Calculations on a (10-10)-oriented surface of Ca₂MgIn₆ intermetallic (P-3m1) (11.1 Å slab) with DFT (r2SCAN) yield a calculated band gap Eg of 0.00 eV.
With DFT (r2SCAN), we obtain for the neutral Vac_Br defect in rubidium lithium vanadium bromide (Rb₂LiVBr₆) (P-3m1) (supercell size: 30 atoms) (remark: doubtful: the cells may be in different spin or electronic states, so their differences needn't come from the stated change) a N(E) within ~0.4 eV of EF of 0.181 states/eV per atom.
With N12, we obtain for Pd12Ag3Cu (P4/mmm) a N(E) within ~0.4 eV of EF of 0.978 states/eV per atom.
With DFT (r2SCAN), we obtain for the neutral V_O defect in scandium bismuth oxide (Sc₂BiO) (P4/nmm) (supercell size: 32 atoms) an average nearest-neighbor outward relaxation at the defect site of 0.035 Å and a maximum host-atom displacement of 0.181 Å.
With hybrid DFT (HSE06), we obtain for yttrium tantalum nitride (YTaN₂) (Pnma) a N(E) within ~0.4 eV of EF of 0.124 states/eV per atom.
Calculations on a (100)-oriented surface of yttrium aluminum silicide (Y₂Al₃Si₂) (C2/m) (9.9 Å slab) with DFT (PBEsol) yield an E_vac − EF of 3.71 eV.
With hybrid DFT (HSE06), we obtain for a (100)-oriented surface of TiAu₄ intermetallic (I4/m) (12.9 Å slab) a calculated band gap Eg of 0.00 eV.
Calculations on a 2D sheet of tantalum cobalt telluride (TaCoTe₂) (P2₁/c) (2 monolayers) with HSEsol yield a calculated band gap Eg of 0.00 eV.
With DFT (PBEsol), we obtain for Cd₃S₂Se(10-10) (P6₃mc) (7.3 Å slab) a surface energy of 0.34 J/m2.
Calculations on BiSbSSe₂ (Pm) with BEEF-vdW yield an effective mass of electrons of 0.19 m0.
With hybrid DFT (HSE06), we obtain for a (110)-oriented surface of Y₅Pd₄Ga intermetallic (P4/mmm) (7.4 Å slab) a calculated band gap Eg of 0.00 eV.
Calculations on Ag₂Cu₃Al₈ intermetallic (Cmmm) with DFT (r2SCAN) yield a N(E) within ~0.4 eV of EF of 0.228 states/eV per atom.
With r2SCAN+D3(BJ), we obtain for MgSO₄(100) (I-4) (10.4 Å slab) an E_vac − E_VBM of 8.55 eV.
With DFT-LDA, we obtain for niobium vanadium oxide (NbVO₅) (Pnma) (remark: doubtful: it includes the strain energy of another functional's geometry) an E_f of -2.74 eV atom⁻¹.
With PET-OMat-S (machine-learned potential), we obtain for a neutral Pt-on-Ni antisite (14-fold site) in RuPt2Ni2Al5 (P4mm) (40-atom cell, from the pure elements) an energy of formation of -0.69 eV.
With DFT (r2SCAN), we obtain for a slab model of the (110) surface of Y₃Zn₂Ga intermetallic (thickness ≈ 8 Å, Sn substituted for the outermost Ga) a N(E) within ~0.2 eV of EF of 0.724 states/eV per atom.
Calculations on the neutral Al_P defect (site 2 of 4) in Al₄GaP₄As (Cm) (relative to the pure elements, supercell of 30 atoms) with DFT (PBEsol) yield an energy of formation of 4.40 eV.
With DFT (PBEsol), we obtain for a (10-11)-oriented surface of IrCo intermetallic (R-3m) (9.1 Å slab) (remark: doubtful: this method may have relaxed the cell to another structure than the given one) a N(E) within ~0.2 eV of EF of 1.290 states/eV per atom, a spin polarisation in the vicinity of the Fermi level of -22.71 % and a maximum local spin moment of 1.725 μ_B.
With PET-MAD-S 1.6+D3(BJ) (machine-learned potential), we obtain for mercury vanadium oxide (HgVO₃) (P-1) a B0 of 53 GPa.
With SCAN+rVV10, we obtain for GaPdPtFe₂Si (P4mm) a magnetic moment of 0.82 μB/atom.
With MS-B86bl, we obtain for a (001)-oriented surface of Nb₃Ru intermetallic (Cmcm) (6.8 Å slab) a N(E) within ~0.2 eV of EF of 0.975 states/eV per atom.
Calculations on alpha-OsP₄(010) (4.7 Å slab) with r2SCAN+SOC yield an E_vac − E_VBM of 5.39 eV.
With DFT (PBEsol), we obtain for the Mn_Hf defect in hafnium aluminum germanide (Hf₂AlGe₄) (P-4m2) (on 1 of 8 sublattice sites) a substitution energy E_sub of 2.44 eV.
Calculations on the (100) surface of NbPt2 (Immm) (4.2 Å film) with PET-MAD-S 1.6 (machine-learned potential) yield a surface energy of 2.48 J/m2.
Calculations on a sheet of YPSe4 (P-1) (1 layer) with r2SCAN+D3(BJ)-ATM yield a calculated Eg (direct) of 1.958 eV.
With MACE-MPA-0 (machine-learned potential), we obtain for Pd₃Sn intermetallic (R-3m) a V/N of 16.7 A^3/atom. In experiments on Pd3Sn (Pm-3m), the volume is 15.71 Å³/atom (diffraction).
Calculations on a (110)-oriented surface of PtNi₄ intermetallic (I4/m) (8.0 Å slab) with HISS yield a magnetic moment of 0.82 μB/atom.
With PBEsol0, we obtain for the Sb_Bi defect in cesium bismuth oxide (CsBiO₂) (C2/c) (on 1 of 8 sublattice sites) a calculated width of the largest electronic gap close to EF of 3.898 eV and a calculated gap between the highest occupied and lowest unoccupied levels of 3.898 eV.
With DFT (r2SCAN), we obtain for the Bi_Te defect (site 7 of 8) in Hg₁₀SSeTe₈ (P1) (on 1 of 16 sublattice sites) a lattice parameter along the a axis of 4.564 Å, a lattice parameter b of 7.925 Å, a unit-cell parameter c of 18.97 Å, a mean dopant–neighbour distance over the 4 closest atoms of 2.828 Å and an atomic volume change ΔΩ/Ω0 of 0.221 %.
Calculations on the Bi_Sn defect in magnesium gallium tin nitride (MgGa₂SnN₄) (I-42m) (on 1 of 4 sublattice sites) with DFT-LDA (remark: doubtful) yield a M_tot per cell of 0.092 μ_B and a maximum local spin moment of 0.013 μ_B.
Calculations on the (010) surface of In5N2AsSb2 (Cm) (4.0 Å film) with N12 yield a calculated Eg (direct) of 1.472 eV.
Calculations on the Fe_Ru defect in barium calcium ruthenium oxide (Ba₃CaRu₂O₉) (P-3m1) (dopant: Fe, 16.7%) with HSEsol (remark: doubtful: the cell isn't fully relaxed) yield a N(E) within ~0.4 eV of EF of 0.000 states/eV per atom, a M_tot per cell of 0.000 μ_B and a maximum local spin moment of 2.647 μ_B.